Li2TlGaSe4 (#121), +3% [001]/[110] shear strain by EV93 -> calculated Eg^dir 1.163 eV
Rb2CdGeO4 (#82) by rMGGAC -> average electron effective mass 0.41 mₑ
C14H24Si2 (#12) by r2SCAN+D3(BJ)-ATM+SOC -> V/N 10 Å3/atom [measured: volume = 10.27 Å³/atom (173 K, diffraction)]
PdFe (#221) by EAM (force field) (remark: not the ground state) -> V/N 13 Å3/atom
IrRh3Pt12 (#44), at the lattice parameters of IrRh3Al12 by r2SCAN -> near-Fermi-level density of states (DOS, window half-width ≈ 0.4 eV) 1.391 states/eV per atom
Fe5PdNi6 (Immm) by EAM (force field) (remark: without LO-TO splitting) -> ω_max(Γ) 289 1/cm
CaCuO2 (#59) by PBEsol -> ΔEf -1.7 eV per atom
ScPt2Ga (#123) by r2SCAN -> near-Fermi-level density of states (DOS, window half-width ≈ 0.2 eV) 0.325 states/eV per atom, G_VRH 50.92 GPa, Hill Young's modulus EH 138.6 GPa, c11 209.3 GPa, c12 158.4 GPa, c13 107.7 GPa
Sc4AgNi2Hg (#166) by LDA (remark: doubtful: it includes the strain energy of another functional's geometry) -> ΔEf -0.4 eV per atom
Rh3Ni3Ru2Al8 (#123), biaxially strained by -0.5% in the (001) plane by r2SCAN+SOC -> V/N 13 Å3/atom
LaY2In3Se6 (#12), C2/m configuration, 67% heteroatomic pairs by r2SCAN -> V/N 30 Å3/atom
ScRh4In3 (#166) by PBEsol -> near-Fermi-level density of states (DOS, window half-width ≈ 0.2 eV) 0.517 states/eV per atom, G_VRH 56.22 GPa, Hill Young's modulus EH 152.1 GPa, c11 271.4 GPa, c12 133.3 GPa, c13 108.2 GPa